DFT results

Crystal & Symmetry & Case & Functional & Remark & Result & measured \\
\hline
Mn-Rh-Ti compound MnRh$_2$Ti & Fm$\bar{3}$m, No. 225 & - & DFT (PBEsol) & - & single-crystal elastic constant C44 107.5 GPa; maximum local spin moment 3.658 μB; Poisson's ratio from the Hill-averaged bulk and shear moduli 0.324; speed of sound (longitudinal, polycrystalline) 5.871 km s⁻¹; polycrystalline transverse sound velocity 2.995 km s⁻¹; θ$_D$ from elastic constants 415.4 K & - \\
Sc-Ru compound Sc$_3$Ru$_2$ & P6$_3$/m, No. 176 & - & DFT (PBE) & - & single-crystal elastic constant C44 29.76 GPa; Poisson's ratio from the Hill-averaged bulk and shear moduli 0.364; speed of sound (longitudinal, polycrystalline) 5.069 km s⁻¹; polycrystalline transverse sound velocity 2.344 km s⁻¹; θ$_D$ from elastic constants 289.9 K & - \\
La$_2$PtZnGe$_2$ (lanthanum platinum zinc germanide) & P$\bar{6}$m2, No. 187 & - & PET-OMAD-S (machine-learned potential) & - & single-crystal elastic constant C44 38.56 GPa & - \\
InGa$_2$P$_2$Sb & P3m1, No. 156 & - & PET-MAD-S 1.6 (machine-learned potential) & - & single-crystal elastic constant C44 28.60 GPa & - \\
rhombohedral InGaAl₂O₆ & R3 & - & MACE-MPA-0 (machine-learned potential) & - & single-crystal elastic constant C44 82.26 GPa; Poisson's ratio from the Hill-averaged bulk and shear moduli 0.291; speed of sound (longitudinal, polycrystalline) 7.630 km s⁻¹; polycrystalline transverse sound velocity 4.143 km s⁻¹; θ$_D$ from elastic constants 637.7 K & - \\
InGa$_2$P$_2$As & P3m1, No. 156 & - & GFN1-xTB (tight binding) & - & single-crystal elastic constant C44 26.34 GPa; Poisson's ratio from the Hill-averaged bulk and shear moduli 0.305; empirically estimated Vickers hardness 4.471 GPa; speed of sound (longitudinal, polycrystalline) 4.814 km s⁻¹; polycrystalline transverse sound velocity 2.549 km s⁻¹; θ$_D$ from elastic constants 295.1 K & - \\
Ni-Pt-Al compound NiPtAl$_5$ & R3m, No. 160 & - & EAM (force field) & doubtful: it relaxed to a cell whose proportions differ from the given one's by over 8% & single-crystal elastic constant C44 33.51 GPa; Poisson's ratio from the Hill-averaged bulk and shear moduli 0.324; speed of sound (longitudinal, polycrystalline) 4.836 km s⁻¹; polycrystalline transverse sound velocity 2.468 km s⁻¹; θ$_D$ from elastic constants 331.0 K & - \\
Cs-Sr compound Cs$_3$Sr & Pm$\bar{3}$m, No. 221 & on the lattice of Rb3Sr & DFT (PBEsol) & - & single-crystal elastic constant C44 4.18 GPa; Poisson's ratio from the Hill-averaged bulk and shear moduli 0.300 & - \\
CdHgS2 & P3m1 & on the lattice of CdHgSe2 & PET-OMat-S+D3(BJ) (machine-learned potential) & - & single-crystal elastic constant C44 15.13 GPa; Poisson's ratio from the Hill-averaged bulk and shear moduli 0.251; speed of sound (longitudinal, polycrystalline) 3.095 km s⁻¹; polycrystalline transverse sound velocity 1.785 km s⁻¹; θ$_D$ from elastic constants 191.8 K & - \\
WC-type HfS & - & - & DFT (LDA) & - & single-crystal elastic constant C44 168.9 GPa; Poisson's ratio from the Hill-averaged bulk and shear moduli 0.250; speed of sound (longitudinal, polycrystalline) 5.523 km s⁻¹; polycrystalline transverse sound velocity 3.188 km s⁻¹; θ$_D$ from elastic constants 415.8 K & - \\
Fe-Co-Au compound Fe$_2$Co$_3$Au$_3$ & P4mm, No. 99 & - & PET-OMat-S (machine-learned potential) & - & single-crystal elastic constant C44 65.61 GPa; Poisson's ratio from the Hill-averaged bulk and shear moduli 0.355; speed of sound (longitudinal, polycrystalline) 4.061 km s⁻¹; polycrystalline transverse sound velocity 1.927 km s⁻¹; θ$_D$ from elastic constants 268.0 K & - \\
HfO$_9$Pb$_3$SnZr & P3m1, No. 156 & - & MACE-MPA-0 (machine-learned potential) & - & single-crystal elastic constant C44 47.84 GPa & - \\
LiBiSn2O6 & R3 & - & SevenNet-0 (machine-learned potential) & - & single-crystal elastic constant C44 54.20 GPa; Poisson's ratio from the Hill-averaged bulk and shear moduli 0.284; speed of sound (longitudinal, polycrystalline) 4.996 km s⁻¹; polycrystalline transverse sound velocity 2.745 km s⁻¹; θ$_D$ from elastic constants 387.3 K & - \\
AlB2-type MgB$_2$ & - & - & SevenNet-0 (machine-learned potential) & - & single-crystal elastic constant C44 36.02 GPa; Poisson's ratio from the Hill-averaged bulk and shear moduli 0.286; speed of sound (longitudinal, polycrystalline) 9.531 km s⁻¹; polycrystalline transverse sound velocity 5.220 km s⁻¹; θ$_D$ from elastic constants 815.1 K & Poisson's ratio = 0.183 (ceramic, resonant ultrasound spectroscopy), Debye temperature = 965 K (polycrystal, calorimetric) \\
InGaAlAs$_3$ (indium gallium aluminum arsenide) & P3m1, No. 156 & - & DFT (PBE) & - & single-crystal elastic constant C44 29.38 GPa; Poisson's ratio from the Hill-averaged bulk and shear moduli 0.259; empirically estimated Vickers hardness 4.941 GPa; speed of sound (longitudinal, polycrystalline) 4.618 km s⁻¹; polycrystalline transverse sound velocity 2.634 km s⁻¹; θ$_D$ from elastic constants 295.7 K & - \\
ZrGeO4 & I-4m2 & - & MACE-MPA-0 (machine-learned potential) & - & single-crystal elastic constant C44 46.66 GPa; Poisson's ratio from the Hill-averaged bulk and shear moduli 0.354; speed of sound (longitudinal, polycrystalline) 6.948 km s⁻¹; polycrystalline transverse sound velocity 3.303 km s⁻¹; θ$_D$ from elastic constants 470.9 K & - \\
Li$_7$TaS$_6$ (lithium tantalum sulfide) & R3, No. 146 & - & MACE-MPA-0 (machine-learned potential) & - & single-crystal elastic constant C44 25.25 GPa; Poisson's ratio from the Hill-averaged bulk and shear moduli 0.284; speed of sound (longitudinal, polycrystalline) 4.885 km s⁻¹; polycrystalline transverse sound velocity 2.681 km s⁻¹; θ$_D$ from elastic constants 341.2 K & - \\
Pt$_2$Pd$_3$Ge$_2$Si$_3$ & P3m1, No. 156 & - & SevenNet-0 (machine-learned potential) & doubtful: it relaxed to a cell whose proportions differ from the given one's by over 8% & single-crystal elastic constant C44 44.89 GPa; Poisson's ratio from the Hill-averaged bulk and shear moduli 0.442 & - \\
AgYSi2O6 & P4/mmm & at 4 GPa & PET-OMat-S (machine-learned potential) & - & single-crystal elastic constant C44 174.0 GPa & - \\
WMoAl10 & P312 & - & PET-OMat-S (machine-learned potential) & - & single-crystal elastic constant C44 110.7 GPa; Poisson's ratio from the Hill-averaged bulk and shear moduli 0.214; speed of sound (longitudinal, polycrystalline) 7.488 km s⁻¹; polycrystalline transverse sound velocity 4.516 km s⁻¹; θ$_D$ from elastic constants 597.7 K & - \\
K$_2$TaVS$_6$ (potassium tantalum vanadium sulfide) & P4/mmm, No. 123 & - & SevenNet-0 (machine-learned potential) & - & single-crystal elastic constant C44 24.84 GPa & - \\
Rb-Li-Au compound RbLiAu$_2$ & P4/mmm, No. 123 & - & PET-MAD-S 1.6 (machine-learned potential) & - & single-crystal elastic constant C44 13.54 GPa; Poisson's ratio from the Hill-averaged bulk and shear moduli 0.317 & - \\
Li-Ca-Bi compound LiCaBi & F$\bar{4}$3m, No. 216 & - & DFT (LDA) & - & single-crystal elastic constant C44 13.03 GPa; Poisson's ratio from the Hill-averaged bulk and shear moduli 0.303; speed of sound (longitudinal, polycrystalline) 3.239 km s⁻¹; polycrystalline transverse sound velocity 1.722 km s⁻¹; θ$_D$ from elastic constants 185.9 K & - \\
rock-salt HfN & - & - & DFT (PBEsol) & - & single-crystal elastic constant C44 120.8 GPa; Poisson's ratio from the Hill-averaged bulk and shear moduli 0.260; speed of sound (longitudinal, polycrystalline) 5.998 km s⁻¹; polycrystalline transverse sound velocity 3.416 km s⁻¹; θ$_D$ from elastic constants 501.4 K & C44 = 150 GPa (295 K, neutron scattering), Poisson's ratio = 0.25 (cubic), Debye temperature = 421 K (calorimetric) \\
Ag-Cu-Al compound AgCuAl & P3m1, No. 156 & - & EAM (force field) & - & single-crystal elastic constant C44 32.80 GPa; Poisson's ratio from the Hill-averaged bulk and shear moduli 0.360; speed of sound (longitudinal, polycrystalline) 4.874 km s⁻¹; polycrystalline transverse sound velocity 2.282 km s⁻¹; θ$_D$ from elastic constants 307.6 K & - \\
FeCo2Pd & P4mm & - & EAM (force field) & - & single-crystal elastic constant C44 98.44 GPa; Poisson's ratio from the Hill-averaged bulk and shear moduli 0.365; speed of sound (longitudinal, polycrystalline) 5.045 km s⁻¹; polycrystalline transverse sound velocity 2.326 km s⁻¹; θ$_D$ from elastic constants 338.2 K & - \\
NbMo2CrN4 & P-6m2 & - & MACE-MPA-0 (machine-learned potential) & - & single-crystal elastic constant C44 140.9 GPa; Poisson's ratio from the Hill-averaged bulk and shear moduli 0.304; speed of sound (longitudinal, polycrystalline) 8.685 km s⁻¹; polycrystalline transverse sound velocity 4.609 km s⁻¹; θ$_D$ from elastic constants 714.4 K & - \\
InGa$_2$As$_3$ (indium gallium arsenide) & P6$_3$mc, No. 186 & on the lattice of InGa2Sb3 & DFT (PBE) & - & single-crystal elastic constant C44 20.35 GPa; Poisson's ratio from the Hill-averaged bulk and shear moduli 0.003; speed of sound (longitudinal, polycrystalline) 3.242 km s⁻¹; polycrystalline transverse sound velocity 2.289 km s⁻¹; θ$_D$ from elastic constants 232.4 K & - \\
Ba2InNbO6 & P4/mmm & - & PET-OMAD-S (machine-learned potential) & - & single-crystal elastic constant C44 70.83 GPa & - \\
Li$_8$TiO$_6$ (lithium titanium oxide) & P6$_3$cm, No. 185 & - & PET-MAD-S 1.6 (machine-learned potential) & - & single-crystal elastic constant C44 70.32 GPa; Poisson's ratio from the Hill-averaged bulk and shear moduli 0.213; speed of sound (longitudinal, polycrystalline) 8.221 km s⁻¹; polycrystalline transverse sound velocity 4.963 km s⁻¹; θ$_D$ from elastic constants 773.7 K & - \\
CsV$_2$P$_2$ (cesium vanadium phosphide) & I4/mmm, No. 139 & - & MACE-MPA-0 (machine-learned potential) & - & single-crystal elastic constant C44 39.56 GPa; Poisson's ratio from the Hill-averaged bulk and shear moduli 0.261; speed of sound (longitudinal, polycrystalline) 4.292 km s⁻¹; polycrystalline transverse sound velocity 2.441 km s⁻¹; θ$_D$ from elastic constants 286.5 K & - \\
TaNbC2 & P-6m2 & - & PET-OMAD-S (machine-learned potential) & - & single-crystal elastic constant C44 123.1 GPa; Poisson's ratio from the Hill-averaged bulk and shear moduli 0.274; speed of sound (longitudinal, polycrystalline) 6.736 km s⁻¹; polycrystalline transverse sound velocity 3.760 km s⁻¹; θ$_D$ from elastic constants 561.8 K & - \\